[DFT-PBE] MnCoAlSi (F-43m), under uniaxial strain of +1.5% in the [111] direction (remark: without LO-TO splitting): highest Γ-point phonon frequency = 367 cm-1
[PBEsol+D3] Ga3P2As (P3m1): elastic tensor component C13 = 43.59 GPa, elastic tensor component C33 = 166.6 GPa, elastic tensor component C44 = 41.64 GPa
[PET-OMAD-S (machine-learned potential)] TaAs (I4_1md): enthalpy of formation = -0.60 eV/atom
[DFT (r2SCAN)] TiZn2 (Fd-3m): magnetic moment per atom = 0.44 μB per atom
[DFT (r2SCAN)] Co4C2AsCl (P-6m2), at 2 GPa: density of states within about 0.2 eV of the Fermi energy = 0.391 states/eV per atom
[DFT-PBE] ZrSiO4 (P2/c): average volume per atom = 11.5 Å^3/atom [measured: ZrSiO4 (I41/amd): volume = 10.91 Å³/atom (diffraction)]
[DFT (r2SCAN)] TiNb2TaC4 (P2/m), +3.6% uniaxial strain along [010]: min. optical phonon freq. at Γ (imag. as negative) = 109.7 cm-1
[PET-OMat-S (machine-learned potential)] L21 TiNi2Ga: average volume per atom = 12.7 Å^3/atom [measured: volume = 12.71 Å³/atom (diffraction)]
[DFT-PBEsol] InGa2ScN4 (P-42m): calculated minimum vertical band gap = 1.830 eV
[PET-OMat-S (machine-learned potential)] NbMnFe4 (P-6m2), +1% biaxial strain in the (0001) plane: average volume per atom = 12.6 Å^3/atom
[DFT-PBE] ordered Ge0.5Si0.5O2 (I-4), (001)-plane biaxial strain: +1.5%: min. optical phonon freq. at Γ (imag. as negative) = 140.3 cm-1, mean high-frequency relative permittivity = 2.450, mean long-wavelength refractive index = 1.565, birefringence Δn (n_e − n_o) = 0.003
[DFT (r2SCAN)] Mo2Pt4NiSi5 (Pm), -2% uniaxial strain along [001]: a-axis length = 5.495 angstrom, b = 3.464 angstrom, c lattice constant = 9.189 angstrom, theoretical density = 11.12 g/cm3, average nearest-neighbor distance = 2.424 angstrom, min. Mo–1NN distance = 2.475 angstrom
[PBE+U] LuFe3B4O12 (R32): a-axis length = 9.588 angstrom, c lattice constant = 7.618 angstrom
[DFT-PBEsol] ferrite (Fe): magnetic moment per atom = 2.12 μB per atom [measured: saturation moment per atom = 2.2 μB (bcc)]
[optB86b-vdW] In4As3N (P-43m) (remark: doubtful): density of states within about 0.2 eV of the Fermi energy = 0.105 states/eV per atom
[mBJ] gamma-AlH3, +2% [100] uniaxial strain, lateral dimensions fixed: calculated band-gap energy = 5.07 eV [measured: unstrained AlH3 (R-3c): optical gap = 3.72 eV (powder, UV-vis diffuse reflectance absorption edge)]
[optB88-vdW] HfTa4C5 (C2/m), +3% shear strain between [010] and [001]: density of states within about 0.2 eV of the Fermi energy = 0.278 states/eV per atom
[DFT-PBE] Ni2AlFe (P4/mmm), at the lattice parameters of Ni2MnFe: calculated band-gap energy = 0.00 eV
[DFT (LDA)] NbWTiVO8 (Cm): theoretical density = 5.842 g/cm3, average nearest-neighbor distance = 1.871 angstrom, a-axis length = 12.22 angstrom, b = 3.874 angstrom, c lattice constant = 6.394 angstrom, interaxial angle β in the conventional cell = 109.0 degrees
[DFT-PBEsol] SrSiN2 (P-6m2) (remark: doubtful: it includes the strain energy of another functional's geometry): enthalpy of formation = 0.98 eV/atom
[PET-OMat-S (machine-learned potential)] Ta2MoGeSi5 (Cm): G_H = 129.7 GPa, E_VRH = 312.6 GPa
[SevenNet-0 (machine-learned potential)] MgCdZn2O4 (R3m): min. optical phonon freq. at Γ (imag. as negative) = 47.21 cm-1
[DFT-PBE] Pb2ZrRuO6 (P4/mmm): theoretical density = 8.510 g/cm3, average nearest-neighbor distance = 2.183 angstrom, a-axis length = 4.098 angstrom, c lattice constant = 8.165 angstrom, average Ru-site bond length (6 nearest neighbors) = 2.024 angstrom
[DFT-PBE] MgZrBi2 (R-3m), under uniaxial strain of -1% in the [0001] direction: density of states within about 0.2 eV of the Fermi energy = 0.409 states/eV per atom, mean carrier speed at the Fermi energy = 4.978 10⁵ m/s
[GW (G₀W₀@PBE)] monoclinic InSe (C2/m): calculated minimum vertical band gap = 1.826 eV [measured: InSe (hexagonal layered): smallest direct gap = 1.4 eV]
[LDA (VWN)] MnFe2Co (C2/m): density of states within about 0.2 eV of the Fermi energy = 1.214 states/eV per atom, spin polarization P close to the Fermi level = 33.42 %, largest atomic spin magnetic moment = 2.419 μB
[DFT (r2SCAN)] Nb3AlC2 (P6_3/mmc): average volume per atom = 13.4 Å^3/atom
[DFT-PBE] L12 PdFe3 (remark: doubtful): mean carrier speed at the Fermi energy = 2.792 10⁵ m/s
[rev-vdW-DF2] BaSnCO (P3m1): calculated band-gap energy = 0.00 eV
[DFT-PBEsol] CsCl-type RhAl: direction-averaged Drude plasma frequency = 4.908 eV, orientation-averaged ρλ product = 17.10 10⁻¹⁶ Ω m², Poisson's ratio (Voigt–Reuss–Hill average) = 0.297, polycrystalline longitudinal elastic wave velocity v_l = 6.501 km s⁻¹, polycrystalline shear wave velocity = 3.496 km s⁻¹, Debye temperature derived from elastic moduli = 492.6 K
[DFT-PBEsol] stranskiite (CuZn2As2O8), (010) plane strained biaxially by +2.25%, remaining dimensions unchanged: magnetic moment per atom = 0.08 μB per atom
[MACE-MPA-0 (machine-learned potential)] ScGaMgO4 (R3m): average volume per atom = 11.6 Å^3/atom